First-principles data

PdAuAl4 (space group P4/mmm) was studied in TM, where its density of states N(E) averaged over approximately EF ± 0.2 eV equals 0.349 states/eV per atom.
Within ωB97X, KMgSbBr4Cl2 (space group C2) is found to have a calculated E_gap of 8.15 eV.
Within r2SCAN meta-GGA, a Si_Ru center in FeSi-type RuGe (1-in-16 replacement) is found to have a lattice parameter along the a axis of 4.868 Å, an avg. dopant–NN distance (13 neighbors) of 2.810 Å and a volume change per atom of 0.827 %.
Within r2SCAN meta-GGA, a neutral As_S center (site 1 of 2) in Y8As3PS4 (space group R-3m) (simulation box of 32 atoms) is found to have an average nearest-neighbor outward relaxation at the defect site of -0.003 Å and a largest displacement of a host atom of 0.021 Å.
Within r2SCAN meta-GGA, Co substituting for Ni in BaIrNiSi2 (space group I-4m2) (1 in 5) is found to have a lattice parameter along the a axis of 3.957 Å, a unit-cell edge length c of 12.85 Å, an avg. dopant–NN distance (4 neighbors) of 2.285 Å and a volume change per atom of -0.318 %.
Within WC, AlBiS2(110) (space group P2/c) (9.6 Å thick layer) is found to have an E_vac − E_VBM of 5.11 eV.
Within r2SCAN meta-GGA, a neutral V-on-Pd antisite in VPt2Pd (space group P4/mmm) (32-atom cell) is found to have an average nearest-neighbor outward relaxation at the defect site of -0.021 Å and a largest displacement of a host atom of 0.066 Å.
Within HSE06 hybrid DFT, a neutral V_Au center (next to 6 Ag and 6 Au) in Au3Ag2 (space group P4/m) (supercell of 30 atoms, under gold-rich conditions) (remark: doubtful: it includes the strain energy of another functional's geometry) is found to have an E_form of 0.84 eV.
β-silver gallium oxide(100) (13.6 Å thick layer) was studied in r2SCAN meta-GGA, where its mean nearest-neighbour distance equals 1.924 Å, its separation of the film's two opposite outermost atomic planes equals 12.52 Å and its shortest interatomic contact equals 1.776 Å.
Within DFT (PBEsol), ScBi2S4Cl(010) (space group C2/m) (3.9 Å thick layer) is found to have a surface energy γ of 0.35 J/m2.
Measurements on GaSe (trilayer, P-6m2) find a band gap of 2.3 eV (few layers, film, 3 layers, scanning tunnelling spectroscopy). Within HSE06+D3, a two-dimensional crystal of γ′-gallium(II) selenide (1-layer slab) is found to have a calculated E_gap of 2.78 eV.
Within r2SCAN meta-GGA, I substituting for Se in Hg4SSe2Te (space group Pmm2) (1 in 8) is found to have a lattice parameter along the a axis of 4.443 Å, a b lattice parameter of 8.873 Å, a unit-cell edge length c of 6.253 Å, an avg. dopant–NN distance (4 neighbors) of 3.138 Å and a volume change per atom of 2.834 %.
A Cr_Cu center in delafossite LaCuO2 (1-in-8 replacement) was studied in HSE06 hybrid DFT (remark: doubtful: differences from other cells or methods may come from unequal k-meshes, smearings or other settings), where its maximum spin magnetic moment on a single atom equals 3.420 μ_B.
Within DFT-LDA, molybdenum phosphide (MoP) (space group P3m1) is found to have a density of states N(E) averaged over approximately EF ± 0.4 eV of 0.415 states/eV per atom.
Within r2SCAN meta-GGA, Rh4CuAg4 (space group Imm2) is found to have a density of states N(E) averaged over approximately EF ± 0.4 eV of 1.158 states/eV per atom and a ΔH_mix relative to Rh4Cu5 (I4/mmm) and Rh4Ag5 (I4/mmm) of 22.61 meV per atom.
Within TASK, FrMnSb (space group P4/nmm) is found to have a maximum spin magnetic moment on a single atom of 4.432 μ_B.